With PBEsol, we obtain for the scandium aluminum telluride ScAl3Te6 (space group R3) an enthalpy of formation of -0.53 eV per atom.

Calculations on Cd substituting for Tl in KTlO2 (space group R-3m) (1 in 13) with r2SCAN yield a unit-cell edge length a of 3.445 angstrom, a length of lattice vector c of 18.29 angstrom, a mean dopant-site bond length (CN = 6) of 2.320 angstrom and a per-atom volume change ΔV/V_0 of -0.256 %.

With LDA, we obtain for the (110) face of BaSrAl2 intermetallic (space group Cmcm) (film thickness 4.4 Å) a mean density of states in a window of roughly ±0.2 eV centred on E_F of 0.694 states/eV per atom.

Calculations on the (10-10) surface of Nb2Ru (space group P-3m1) (15.6 Å film) with r²SCAN+SOC yield a workfunction of 3.87 eV.

With HSEsol, we obtain for Hf4GeC2P(11-20) surface (space group P-6m2) (film thickness 8.3 Å) a calculated VBM–CBM gap of 0.00 eV.

Calculations on a neutral vacant La site (Va_La) (site 3 of 3) in La7Bi2SbN2 (space group I4/mmm) (24 atoms per supercell, pure elements as reference) with r2SCAN yield a formation enthalpy of 1.34 eV.

With r2SCAN, we obtain for the sodium tantalum nitride NaTaN2 (space group R-3m) a volume of 11.9 A^3/atom.

Calculations on the (010) surface of NbW3Mo (space group Fmm2) (6.7 Å film) with r2SCAN yield an avg. NN distance r_NN of 2.707 angstrom, a geometric slab thickness excluding atomic radii of 4.691 angstrom and a closest atom–atom distance of 2.677 angstrom.

Experimentally, AcOCl (P4/nmm) has a volume of 21.31 Å³/atom (diffraction). With MACE-MPA-0 (machine-learned potential), we obtain for AcOCl (space group P4/nmm) a volume of 21.8 A^3/atom.

With SevenNet-0 (machine-learned potential), we obtain for a neutral Ga vacancy in Ba4SrGaAl5 (space group P-6m2) (44-atom cell, from the pure elements) a formation enthalpy of 0.40 eV.

Calculations on a neutral vacant P site (Va_P) in InGa3PAs3 (space group Pmm2) (32 atoms per supercell, pure elements as reference) with SevenNet-0 (machine-learned potential) yield a formation enthalpy of 1.92 eV.

With HSE06, we obtain for a neutral Ag-on-Al antisite (Ag_Al) (site 4 of 4) in AgCuAl4 intermetallic (space group P3m1) (24 atoms per supercell, pure elements as reference) (remark: doubtful: it includes the strain energy of another functional's geometry) a formation enthalpy of 0.20 eV.

Calculations on the (110) face of Hf3RuPd2 intermetallic (space group P4/mmm) (film thickness 9.0 Å) with HSE06 yield a mean density of states in a window of roughly ±0.2 eV centred on E_F of 0.489 states/eV per atom.

Calculations on a neutral Fe-on-Zr antisite (Fe_Zr) in ZrFe intermetallic (space group Pm-3m) (32-atom simulation cell, Zr-rich chemical potentials) with MACE-MPA-0 (machine-learned potential) yield a formation enthalpy of 1.61 eV.

Calculations on Bi substituting for Si (Bi_Si) in Ba2CuSi2O7 (space group P-421m) (site fraction 1/8) with r²SCAN+D3(BJ) yield a calculated max. energy gap near E_F of 2.266 eV and a calculated occupied-unoccupied gap of 0.853 eV.

Calculations on a neutral Ga-on-Sc antisite in Sc2CuGa2 (space group P4/mbm) (30-atom cell) with HISS yield a mean density of states in a window of roughly ±0.4 eV centred on E_F of 0.435 states/eV per atom.